trigonal ScNbInC (space group #164) by MACE-MPA-0 (machine-learned potential) → G_Hill 63.09 GPa, Hill Young's modulus E_H 159.4 GPa, C11 209.7 GPa, C12 81.60 GPa, C13 59.24 GPa, C33 193.1 GPa
tetragonal Pd5Sn2 (space group #123) by GGA-PBEsol → bulk modulus B 158 GPa
cubic HfRuRhIn (space group #215), (111)-plane biaxial strain: -1.5% by BLYP → computed band-gap energy 0.00 eV
In2Al3PAs4 (space group Imm2) by MACE-MPA-0+D3(BJ) (machine-learned potential) → bulk modulus B 77 GPa
triclinic ordered Ba2HgAs0.5P1.5 (space group #1), P1-ordered, unlike-pair fraction 38% by GGA-PBEsol (remark: doubtful: it relaxed to a cell whose proportions differ from the given one's by over 8%) → total energy with respect to the Cm configuration with 44% unlike-atom pairs 3.990 meV per atom
MoSeTe (space group Cm), -1.5% biaxial strain in the (100) plane by GGA-PBEsol → computed lowest direct bandgap 0.864 eV
Ga4B3P7 (space group R3) by DD-r2SCANH → computed lowest direct bandgap 2.841 eV
tetragonal TaCo5Al4 (space group #123) by GGA-PBEsol → computed band-gap energy 0.00 eV
orthorhombic ZnNi5 (space group #65), under uniaxial strain of +3% in the [100] direction, other dimensions fixed by GGA-PBEsol → average distance from each atom to its closest neighbor 2.452 angstrom, shortest center-to-vertex distance in the Ni coordination polyhedron 2.433 angstrom, largest Ni–ligand distance in the first coordination shell 2.535 angstrom
tetragonal Nb4CrCuB4 (space group #83) by OFR2 → computed band-gap energy 0.00 eV
rhombohedral CsRb2Ag3As2 (space group #166) by TASK → m_e* 0.37 m_e
tetragonal Nb2WGe2 (space group #127) by PET-OMat-S (machine-learned potential) → volume 16.5 A^3/atom
trigonal Hf4Si2CO (space group #164) by SevenNet-0 (machine-learned potential) (remark: doubtful: it relaxed to a cell whose proportions differ from the given one's by over 8%) → C44 100.2 GPa, Hill-averaged Poisson ratio 0.316, longitudinal sound velocity v_l (polycrystalline) 4.720 km/s, aggregate shear-wave velocity V_S 2.450 km/s, Debye temperature from elastic constants 328.6 K
Bi2Pb2O7 (space group Fd-3m) by HSE → computed lowest direct bandgap 3.210 eV
orthorhombic Ni2Si, under uniaxial strain of +1% in the [010] direction by r²SCAN → unit-cell edge length a 4.916 angstrom, lattice parameter b 3.731 angstrom, length of lattice vector c 6.990 angstrom, mass per unit volume 7.538 g/cm^3, average distance from each atom to its closest neighbor 2.302 angstrom, shortest center-to-vertex distance in the Si coordination polyhedron 2.289 angstrom [experimental value: Ni2Si (Pnma): a = 5.007 Å (powder XRD at room temperature, on the paper's own axes); unstrained Ni2Si (Pnma): density 7.2 g/cm³ (290 K)]
trigonal Hf2Ni4ZnGa (space group #164), under uniaxial strain of -0.8% in the [1-100] direction by r²SCAN → electronic density of states near the Fermi level (within about 0.2 eV) 0.608 states/eV per atom, E_strain 0.476 meV per atom, uniaxial stress σ (positive in tension) -1.365 GPa